{"formula": "tetragonal Mn3Ni9Ga4", "sg": "P4/mmm", "case": "-0.8% (001) biaxial strain", "xc": "GGA-PBE", "total magnetic moment per atom [Bohr magnetons per atom]": 0.84}
{"formula": "orthorhombic HfZrNb2O8", "sg": "Pmm2", "xc": "r²SCAN", "remark": "doubtful", "electronic density of states near the Fermi level (within about 0.4 eV) [states/eV per atom]": 0.612}
{"formula": "Cs3BrI2", "sg": "I4/mmm", "xc": "GW (G0W0 from PBE)", "computed direct band gap [eV]": 6.173}
{"formula": "orthorhombic GaNbO4 (gallium niobate)", "sg": "Cmmm", "xc": "mBJ", "hole eff. mass (directional harmonic avg.) [m0]": 2.036}
{"formula": "monoclinic ordered AlP0.125As0.875", "sg": "Pm", "xc": "GFN1-xTB (tight binding)", "lowest optical-branch frequency at the BZ center (negative for an imaginary mode) [cm⁻¹]": 41.20}
{"formula": "cubic KCaHfNbO6", "sg": "F-43m", "xc": "LDA", "computed energy gap [eV]": 2.45}
{"formula": "VOBr (vanadium(III) oxybromide)", "case": "2D form, constrained to the TiOBr lattice", "xc": "HSE", "total magnetic moment per atom [Bohr magnetons per atom]": 0.67}
{"formula": "rhombohedral MgZn2In2O6", "sg": "R3m", "case": "+0.8% (0001) biaxial strain", "xc": "TPSS", "remark": "doubtful", "hole eff. mass (directional harmonic avg.) [m0]": 1.401}
{"formula": "Ga4TeSe2S", "sg": "Cm", "xc": "PET-OMat-S (machine-learned potential)", "lowest optical-branch frequency at the BZ center (negative for an imaginary mode) [cm⁻¹]": -50.77}
{"formula": "rock-salt SnS", "sg": "Fm-3m", "xc": "SevenNet-l3i5 (machine-learned potential)", "cell volume per atom [Å³/atom]": 25.0, "observed": "volume 24.39 Å³/atom (diffraction)"}
{"formula": "In4AlP3As2", "sg": "R3m", "case": "-2.4% biaxial strain in the (0001) plane", "xc": "GGA-PBE", "cell length a [Å]": 4.112, "cell length c [Å]": 52.28, "ρ [g/cm³]": 4.743, "avg. NN distance r_NN [Å]": 2.514, "minimum distance from P to its nearest neighbors [Å]": 2.373, "d_max from P to its first coordination shell [Å]": 2.569}
{"formula": "monoclinic ordered Mg0.5Zn0.5O", "sg": "C2/m", "case": "-2.4% [100] uniaxial strain", "xc": "PBE+D3", "electron band mass [m0]": 0.28}